Calculated properties

When YAlC (yttrium aluminum carbide) in Cmcm is calculated with r2SCAN meta-GGA, the calculated band gap is 0.00 eV.

We ran r2SCAN+rVV10 on HfTiSe4 in P2/m and found that its energy of formation is -1.41 eV/atom.

We ran DFT (PBE) on TaCoP (tantalum cobalt phosphide) in Pnma and found that its density is 11.78 g/cm³, its energy above competing phases is -71 meV/atom, its cohesive energy is 6.38 eV/atom and its states at Fermi level is 0.73 per eV per atom.

We ran r2SCAN+rVV10 on Cs2LiRuBr6 (cesium lithium ruthenium bromide) in P-3m1 and found that its energy of formation is -1.39 eV/atom.

We ran DFT (PBE) on K2PtSe2 in Immm and found that its density is 5.11 g/cm³, its energy above competing phases is -71 meV/atom and its cohesive energy is 3.42 eV/atom.

When Li2OsNbO6 (lithium osmium niobium oxide) in R3 is calculated with r2SCAN meta-GGA, the net moment is 0.00 μB/atom.

We ran DFT (PBE) on B2 CaTl and found that its calculated band gap is 0.00 eV.

We ran r2SCAN meta-GGA on PrMn3Te2O12 in P1 (remark: 4f levels left out) and found that its calculated band gap is 1.26 eV.

We ran r2SCAN meta-GGA on hR6-calcium disilicide and found that its density is 2.44 g/cm³, its energy above competing phases is -16 meV/atom, its cohesive energy is 4.24 eV/atom and its states at Fermi level is 0.15 per eV per atom. As measured, it has a density of 2.5 g/cm³ (298 K).

We ran r2SCAN+rVV10 on Cd2Mn3Fe2S8 in Cm and found that its energy of formation is -0.78 eV/atom.

We ran r2SCAN meta-GGA on Ca2FeO3Cl in P4/nmm and found that its volume is 14.3 Å³/atom. Experiment gives it a volume of 14.44 Å³/atom (diffraction).

When V2Mo2O11 (vanadium molybdenum oxide) in C2/m is calculated with r2SCAN+rVV10, the energy of formation is -2.25 eV/atom.